Computed values

According to r2SCAN+rVV10, Lu2HgS4 (Fd-3m) has a calculated minimum direct energy gap of 0.60 eV.

At the HSE06 level, orthorhombic Cu3LiSe4Sr2 (Pmn21) shows a calculated minimum direct energy gap of 2.06 eV.

At the HSE06 level, orthorhombic AlLi2Mg2P3 (Imm2) shows a calculated minimum direct energy gap of 2.38 eV.

According to HSE06, vacancy-ordered double perovskite cesium zirconium bromide has a calculated minimum direct energy gap of 3.86 eV. Experimentally, Cs2ZrBr6 (Fm-3m) has an optical gap of 3.76 eV (nanostructure, UV-visible absorption onset).

According to HSE06, AgMg2InTe4 (Pmn21) has a calculated minimum direct energy gap of 2.02 eV.

At the HSE06 level, orthorhombic aluminum oxyfluoride (AlOF) (Pmn21) shows a calculated minimum direct energy gap of 6.48 eV.

At the HSE06 level, monoclinic Al2BaMg2N4 (Cm) shows a calculated minimum direct energy gap of 3.58 eV.

At the HSE06+D3 level, hexagonal zinc telluride (P63mc) shows a calculated minimum direct energy gap of 2.45 eV, a density of 5.81 g/cm3 and an energy relative to competing phases of 7 meV atom⁻¹. As measured, ZnTe (P63mc) has a band gap of 2.3 eV (nanostructure, micro-photoluminescence of single nanowires at room temperature). As measured, ZnTe (sphalerite, F-43m) has a density of 5645 kg/m³, or 5.645 g/cm³.

At the HSE06 level, orthorhombic CuK2P (Cmcm) shows a calculated minimum direct energy gap of 1.99 eV.

At the HSE06 level, monoclinic lithium metaplumbate (Li2PbO3) (C2/m) shows a calculated minimum direct energy gap of 3.19 eV.

At the HSE06 level, tetragonal Al2HgTe4 (I-4) shows a calculated minimum direct energy gap of 1.96 eV.

According to HSE06, orthorhombic BaCuErS3 (Cmcm) (remark: 4f levels left out) has a calculated minimum direct energy gap of 2.28 eV.

According to HSE06, monoclinic GaInO3 (C2/m) has a calculated minimum direct energy gap of 3.57 eV. Experimentally, GaInO3 (C2/m) has a band gap of 3.3 eV (β-Ga2O3 type, approximate).

According to HSE06+D3, rhombohedral AsBrO3Pb (R-3) has a calculated minimum direct energy gap of 3.68 eV, a density of 6.46 g/cm3 and an energy relative to competing phases of 15 meV atom⁻¹.

According to r2SCAN+D4, orthorhombic Cu3Se2TaTe2 (Cmm2) has a calculated minimum direct energy gap of 1.80 eV.

At the HSE06 level, trigonal As2Cs3O7Y (P3m1) shows a calculated minimum direct energy gap of 5.36 eV.

At the HSE06 level, Ag3PS4 (Pmn21) shows a calculated minimum direct energy gap of 2.35 eV. Experiment gives Ag3PS4 (Pmn21) a band gap of 2.43 eV (powder, diffuse reflectance).

According to HSE06, tetragonal Cs2F4Hg (I4/mmm) has a calculated minimum direct energy gap of 5.19 eV.

According to r2SCAN, ScOF (Pca21) has a calculated minimum direct energy gap of 5.10 eV.

At the HSE06 level, orthorhombic Ag2Cl4Zn (Fddd) shows a calculated minimum direct energy gap of 3.67 eV.

At the HSE06 level, trigonal Cu2I3Li (P3m1) shows a calculated minimum direct energy gap of 3.04 eV.

At the HSE06 level, trigonal BaBi2O6 (P-31m) shows a calculated minimum direct energy gap of 2.67 eV. When it is measured, the optical gap is 2.6 eV (diffuse reflectance).

At the HSE06 level, monoclinic wolframite scandium niobate shows a calculated minimum direct energy gap of 5.17 eV. Experimentally, it has a band gap of 4.8 eV (monoclinic wolframite-type, powder, UV-vis diffuse reflectance).

At the HSE06 level, RbSnBr2Cl (Pnma) shows a calculated minimum direct energy gap of 3.66 eV.